{"compound": "TaSbO5", "space_group": "Pm", "system": "+1.6% isotropic strain within the (100) plane", "method": "PBE", "conduction-band effective mass [m₀]": 0.48}
{"compound": "SnSb2Se2Te2", "system": "2D form, uniaxial strain of +0.8% parallel to the shortest primitive vector", "method": "PBE", "remark": "doubtful", "VBM depth below vacuum [eV]": 4.56}
{"compound": "LiH2N", "space_group": "P-421m", "method": "PBE+D3(BJ)", "ρ [g/cm3]": 1.368, "mean nearest-neighbour distance [angstrom]": 1.291, "a [angstrom]": 3.580, "lattice parameter c [angstrom]": 4.349, "minimum nearest-neighbour distance for Li [angstrom]": 2.067, "experiment": "LiH2N (I-4): density 1.178 g/cm³ (290.65 K)"}
{"compound": "AgInS2", "space_group": "R-3m", "method": "PBE", "remark": "without LO-TO splitting", "highest optical phonon frequency at Γ [cm⁻¹]": 252}
{"compound": "Sr2CaZr2O7", "space_group": "I4mm", "method": "MACE-MPA-0+D3(BJ) (machine-learned potential)", "remark": "without LO-TO splitting", "highest optical phonon frequency at Γ [cm⁻¹]": 760}
{"compound": "W3SnSe6Te2", "space_group": "P-6m2", "method": "optB88-vdW", "cell volume per atom [A^3/atom]": 24.2}
{"compound": "SnGe2", "space_group": "Pnnm", "method": "PBE", "density of states N(E) averaged over approximately E_F ± 0.2 eV [states/eV per atom]": 0.501}
{"compound": "NbS2", "system": "sheet", "method": "PBE", "lowest optical phonon frequency at Γ (imaginary shown as negative) [cm⁻¹]": 206.8}
{"compound": "YSc4N5", "space_group": "R-3m", "system": "-0.8% isotropic strain within the (10-10) plane", "method": "PET-MAD-S 1.6 (machine-learned potential)", "cell volume per atom [A^3/atom]": 11.8}
{"compound": "Hf3N2O3", "space_group": "Cmcm", "method": "PBEsol", "calculated min. direct gap [eV]": 3.354}
{"compound": "SnPS3", "space_group": "P2_1/c", "system": "+0.75% isotropic strain within the (001) plane", "method": "PET-OMat-S (machine-learned potential)", "cell volume per atom [A^3/atom]": 24.4, "experiment": "unstrained SnPS3 (P21/c): volume 22.66 Å³/atom (diffraction)"}
{"compound": "WMoSe2Te2", "space_group": "P-6m2", "system": "-0.75% isotropic strain within the (0001) plane", "method": "PBE+D3(BJ)", "cell volume per atom [A^3/atom]": 21.6}
{"compound": "BaPdO2", "space_group": "P4/mmm", "method": "MACE-MPA-0 (machine-learned potential)", "VRH shear modulus G [GPa]": 41.11, "Hill-averaged Young's modulus [GPa]": 106.0, "c11 [GPa]": 170.3, "c12 [GPa]": 87.48, "c13 [GPa]": 35.48, "c33 [GPa]": 124.8}
{"compound": "WRuCo6", "space_group": "P-6m2", "method": "PBE", "cell volume per atom [A^3/atom]": 11.5}
{"compound": "CdZn2O3", "space_group": "P6_3mc", "system": "[0001] axis strained uniaxially by +2.4%", "method": "r2SCAN", "remark": "without LO-TO splitting", "highest optical phonon frequency at Γ [cm⁻¹]": 579}
{"compound": "SnGe4Te5", "space_group": "Cm", "system": "+2.4% (001) biaxial strain, out-of-plane dimension fixed", "method": "r2SCAN", "reciprocal of the direction-averaged inverse hole effective mass [m₀]": 0.223, "mean in-plane stress (negative in compression) [GPa]": 2.228}
{"compound": "Sr2ZrTiO6", "space_group": "P4/mmm", "system": "P4/mmm site ordering, fraction of unlike pairs = 67%", "method": "PBE", "remark": "doubtful: it includes the strain energy of another functional's geometry", "E − E(Fm-3m ordering) [meV/atom]": 13.30}
{"compound": "In6AlP5As2", "space_group": "I4mm", "method": "PET-OMAD-S (machine-learned potential)", "c44 [GPa]": 18.07, "Poisson's ratio (Hill)": 0.311, "speed of sound (longitudinal, polycrystalline) [km/s]": 4.206, "isotropic aggregate V_S [km/s]": 2.201, "elastic-constant Debye temperature T_D [K]": 266.4}
{"compound": "VGe2As", "system": "sheet, +1% biaxial strain in its plane", "method": "PBE", "density of states N(E) averaged over approximately E_F ± 0.2 eV [states/eV per atom]": 0.461, "energy difference ΔE with respect to the unstrained lattice [meV/atom]": 0.938, "mean in-plane 2D stress (positive = tensile) [N/m]": 0.509}
{"compound": "Cs2PdF6", "space_group": "Fm-3m", "system": "+2% uniaxial strain along [111], other dimensions held", "method": "WC", "conduction-band effective mass [m₀]": 4.18}
{"compound": "MoNbTe4", "space_group": "P-6m2", "method": "PBE", "D(E_F) [states/eV per atom]": 0.580}
{"compound": "CuGaS2", "space_group": "P3m1", "method": "SevenNet-l3i5 (machine-learned potential)", "VRH shear modulus G [GPa]": 25.54, "Hill-averaged Young's modulus [GPa]": 68.21, "c11 [GPa]": 104.4, "c12 [GPa]": 58.20, "c13 [GPa]": 39.26, "c33 [GPa]": 139.5}
{"compound": "HgZn3S4", "space_group": "P3m1", "system": "+2% biaxial strain in the (10-10) plane", "method": "PBEsol", "lattice parameter c [angstrom]": 13.08, "ρ [g/cm3]": 5.162, "mean nearest-neighbour distance [angstrom]": 2.365, "minimum distance from Hg to its nearest neighbors [angstrom]": 2.520, "longest Hg–X distance (X = first-shell neighbor) [angstrom]": 2.531, "ε_zz (z normal to the (10-10) plane) [%]": -1.849}
{"compound": "SnSSe", "system": "sheet", "method": "HSE06@PBE", "calculated band gap E_g [eV]": 1.63}